First-principles data

Within PET-OMat-S (machine-learned potential), rhombohedral HgCaI2 [R-3m] ((11-20) plane strained biaxially by +1.5%) is found to have a cell volume per atom of 50 Å3/atom. SrYNO [P4/mmm] was studied in MACE-MPA-0 (machine-learned potential), where its minimum optical phonon frequency ω_min at the Γ point (imaginary modes negative) equals -139.9 cm^-1. Within SevenNet-0 (machine-learned potential), hexagonal CaBaCO3F2 [P63/mmc] is found to have a cell volume per atom of 14 Å3/atom. tetragonal HgCu2LaSi [I4mm] was studied in HISS, where its cell volume per atom equals 19 Å3/atom. Measurements on unstrained MoSi2 (I4/mmm) find a highest zone-centre phonon of 440 cm⁻¹ (Raman scattering). hexagonal MoSi2 (shear strain of +1.8% between the [1-100] and [0001] directions) was studied in DFT-PBEsol (remark: without LO-TO splitting), where its ω_max(Γ) equals 418 cm^-1. Within DFT-PBEsol, orthorhombic GaSc3O6 [Cmc21] (P = 12 GPa) is found to have a theoretical direct band gap of 4.093 eV. cubic Fe4RuTa [F-43m] was studied in DFT-HSE06 (remark: doubtful; without LO-TO splitting), where its ω_max(Γ) equals 436 cm^-1. Within PET-MAD-S 1.6 (machine-learned potential), orthorhombic ordered Hf0.5Zr0.5O2 [Cmmm] ((100) plane strained biaxially by +1.5%) is found to have an energy relative to the unstrained structure of 9.518 meV per atom and an average in-plane stress (tensile positive) of 7.808 GPa. cubic Zn4Mn [Im-3m] was studied in DFT-PBEsol (remark: not the ground state), where its near-Fermi-level density of states (DOS, window half-width ≈ 0.4 eV) equals 0.712 states/eV per atom, its highest Γ-point phonon frequency of the simulation cell equals 314.4 cm^-1 and its largest single-site spin moment (m_max) equals 2.766 μB. Within DFT-PBEsol, orthorhombic ordered Sc0.5In0.5N [Pmma] is found to have an electron effective mass m* of 0.24 m0. Within DFT-r2SCAN, trigonal WPbBaO6 [P312] (P = 6 GPa) (remark: without LO-TO splitting) is found to have an ω_max(Γ) of 790 cm^-1. Within MACE-MPA-0+D3(BJ) (machine-learned potential), monoclinic Ga4In2Te3SSe2 [Cm] is found to have a B_0 of 21 GPa. Measurements on unstrained MnPd (CuAuI type, P4/mmm) find an ordered moment of 4.4 μB (for Mn, 298 K, neutron diffraction). Within mBEEF, B2 MnPd [Pm-3m] (+2% biaxial strain in the (110) plane, other dimensions held) (remark: not the ground state) is found to have a near-Fermi-level density of states (DOS, window half-width ≈ 0.2 eV) of 0.524 states/eV per atom, a spin polarization ratio near the Fermi energy of -39.57 % and a largest single-site spin moment (m_max) of 4.259 μB. rhombohedral ScAg3Cl6 [R-3] was studied in PBEsol+SOC (remark: doubtful), where its electron effective mass m* equals 1.69 m0. Na2Li2CaP2 [R-3m] was studied in PET-MAD-S 1.6 (machine-learned potential), where its B_0 equals 38 GPa. wolframite-type MoMgO4 [P2/c] (P = 2 GPa) was studied in DFT-PBEsol (remark: without LO-TO splitting), where its ω_max(Γ) equals 894 cm^-1. Within DFT-r2SCAN, trigonal AgYS2 [P3m1] (remark: doubtful: two programs disagree under PBEsol) is found to have a signed birefringence (n_ε − n_ω) of 0.004. orthorhombic Al9WMo2 [Fmmm] was studied in DFT-PBEsol, where its E_f equals -0.2 eV per atom. Al2BAs3 [P3m1] (+1% uniaxial strain along [0001]) was studied in PET-OMAD-S (machine-learned potential), where its average κ_L at 300 K equals 29.80 W m⁻¹ K⁻¹, its lattice thermal conductivity perpendicular to the c axis at 300 K equals 31.92 W m⁻¹ K⁻¹, its lattice thermal conductivity κ_L along c at 300 K equals 25.55 W m⁻¹ K⁻¹ and its isotropic average of the lattice thermal conductivity tensor at 300 K in the absence of isotopic disorder equals 29.97 W m⁻¹ K⁻¹. Within DFT-r2SCAN, tetragonal GaTi2 [I4/mmm] is found to have a theoretical band gap of 0.0 eV. CaLaIn4 [Imm2] (-2% uniaxial strain along [100]) was studied in DFT-r2SCAN (remark: without LO-TO splitting), where its ω_max(Γ) equals 160 cm^-1. Within HSE06+D3(BJ), InGeBiS [P3m1] is found to have a theoretical direct band gap of 0.671 eV and a hole effective mass m_h* harmonically averaged over directions of 0.216 m0. tetragonal ZnAgGaPt [P4mm] was studied in rSCAN, where its cell volume per atom equals 16 Å3/atom. Al5As2Sb3 [I-4m2] was studied in PET-OMAD-S (machine-learned potential), where its minimum optical phonon frequency ω_min at the Γ point (imaginary modes negative) equals 52.42 cm^-1, its average κ_L at 300 K equals 22.79 W m⁻¹ K⁻¹, its lattice thermal conductivity perpendicular to the c axis at 300 K equals 26.48 W m⁻¹ K⁻¹ and its isotropic average of the lattice thermal conductivity tensor at 300 K in the absence of isotopic disorder equals 23.05 W m⁻¹ K⁻¹. rhombohedral CrAuS2 [R-3m] ((10-10) plane strained biaxially by -1%) was studied in DFT-PBEsol, where its highest Γ-point phonon frequency of the simulation cell equals 437.2 cm^-1, its largest single-site spin moment (m_max) equals 2.660 μB, its energy relative to the unstrained structure equals 2.683 meV per atom and its average in-plane stress (tensile positive) equals -2.366 GPa. Within DFT-HSE06, tetragonal Ga4CO4 [I-4] is found to have a theoretical band gap of 3.5 eV. rhombohedral ordered Si0.5Ge0.3Sn0.2 [R3m] (P = 4 GPa) was studied in DFT-r2SCAN (remark: without LO-TO splitting), where its ω_max(Γ) equals 501 cm^-1. Within DFT-r2SCAN, TaNbBi2O10 [Amm2] is found to have a cell volume per atom of 18 Å3/atom. Measurements on GaAgSe2 (I-42d) find a formation enthalpy of -239.4 kJ/mol (298 K, EMF). Within DFT-PBEsol, chalcopyrite GaAgSe2 is found to have an E_f of -0.4 eV per atom. MgZnZr6O2 [Fm-3m] was studied in MACE-MPA-0 (machine-learned potential) (remark: doubtful: the cell and its end members may not have kept one structure), where its mixing energy relative to MgZr3O and ZnZr3O in the Pm-3m structure equals 13.93 meV per atom. rhombohedral In2YNaBr6 [R3] (shear strain of +3.6% between the [0001] and [11-20] directions) was studied in HISS, where its theoretical direct band gap equals 4.560 eV, its energy relative to the unstrained structure equals 0.899 meV per atom and its shearing stress equals 0.225 GPa. Measurements on BeO (P63mc) at ambient pressure find a band gap of 10.4 eV. Within DFT-HSE06, BeO [P63/m] (at 1.5 GPa) is found to have a theoretical direct band gap of 8.368 eV.